r2SCAN meta-GGA run on LuAgGe (P-62m) finished: ΔH_f = -0.64 eV atom⁻¹
r2SCAN meta-GGA run on Pt13Cu2Zn5 (P2/m) finished: ΔH_f = -0.38 eV atom⁻¹
DFT-LDA run on SmPd2Au3 (R3m) finished: ΔH_f = -0.56 eV atom⁻¹
r2SCAN+rVV10 run on MgSnI4 (C2/m) finished: ΔH_f = -0.86 eV atom⁻¹
DFT (PBE) run on B2 RuGa finished: ΔH_f = -0.27 eV atom⁻¹ [observed: formation enthalpy -70.8 kJ/mol, or -0.3669 eV/atom (powder, high-temperature direct synthesis calorimetry)]
r2SCAN meta-GGA run on LaGaSi (I41md) finished: ΔH_f = -0.81 eV atom⁻¹
r2SCAN+rVV10 run on AuPbGe (P63mc) finished: ΔH_f = 0.06 eV atom⁻¹
r2SCAN+rVV10 run on NaAlSi (P4/nmm) finished: ΔH_f = -0.14 eV atom⁻¹
DFT (PBE) run on LaRh (Fm-3m) finished: ΔH_f = -0.59 eV atom⁻¹ [observed: LaRh (Cmcm): formation enthalpy -113 kJ/mol (298 K, high temperature calorimetry)]
r2SCAN+rVV10 run on MoTeO6 (R-3) finished: ΔH_f = -1.50 eV atom⁻¹
r2SCAN meta-GGA run on zircon-type scandium orthophosphate (I41/amd) finished: ΔH_f = -3.16 eV atom⁻¹
r2SCAN meta-GGA run on TbOs2Si2 (I4/mmm) finished: ΔH_f = -0.80 eV atom⁻¹
r2SCAN meta-GGA run on ZnSbAsO6 (P312) finished: ΔH_f = -1.45 eV atom⁻¹
r2SCAN meta-GGA run on CsLiY2O4 (P63/mmc) finished: ΔH_f = -2.96 eV atom⁻¹
DFT (PBE) run on pentaniobium trisilicide (Nb5Si3) (I4/mcm) finished: ΔH_f = -0.69 eV atom⁻¹ [observed: formation enthalpy -485.3 kJ/mol, or -0.6287 eV/atom (298 K)]
r2SCANh run on La3CuGaS7 (P63) finished: ΔH_f = -1.83 eV atom⁻¹
r2SCAN meta-GGA run on KNaSiH6 (F-43m) finished: ΔH_f = -0.18 eV atom⁻¹
r2SCAN+rVV10 run on ZnBeSe2 (Pna21) finished: ΔH_f = -0.87 eV atom⁻¹
r2SCAN meta-GGA run on TbNiGe3 (Cmmm) finished: ΔH_f = -0.62 eV atom⁻¹
r2SCAN meta-GGA run on CoAlO3 (R3c) finished: ΔH_f = -2.31 eV atom⁻¹
HSE06 hybrid DFT run on La2Pr2O4Se3 (Amm2) finished: ΔH_f = -2.94 eV atom⁻¹
r2SCAN meta-GGA run on Ba2DyCu4O8 (Cmmm) finished: ΔH_f = -1.91 eV atom⁻¹
r2SCAN meta-GGA run on BeScAlO4 (Pnma) finished: ΔH_f = -3.42 eV atom⁻¹
DFT (PBEsol) run on ZrMoRu2P2 (P21/m) finished: ΔH_f = -0.92 eV atom⁻¹
r2SCAN meta-GGA run on Np2N2Se (P-3m1) finished: ΔH_f = -1.79 eV atom⁻¹
r2SCAN meta-GGA run on CaTaSbO6 (P312) finished: ΔH_f = -2.62 eV atom⁻¹
r2SCAN meta-GGA run on SrPuN2 (R-3m) finished: ΔH_f = -1.33 eV atom⁻¹
r2SCAN meta-GGA run on Cs3AcAsO3(AsO4) (P3m1) finished: ΔH_f = -2.18 eV atom⁻¹
r2SCAN meta-GGA run on PbLaSnF7 (P1), no spin finished: ΔH_f = -3.24 eV atom⁻¹
r2SCAN meta-GGA run on scandium tellurate (Sc2TeO6) (P321) finished: ΔH_f = -2.72 eV atom⁻¹
r2SCAN meta-GGA run on MgIrPt2 (P4/mmm) finished: ΔH_f = -0.42 eV atom⁻¹
r2SCAN meta-GGA run on PX-phase lead titanium oxide finished: ΔH_f = -2.54 eV atom⁻¹ [observed: PbTiO3 (macedonite, P4mm): formation enthalpy -1198.7 kJ/mol (298.15 K)]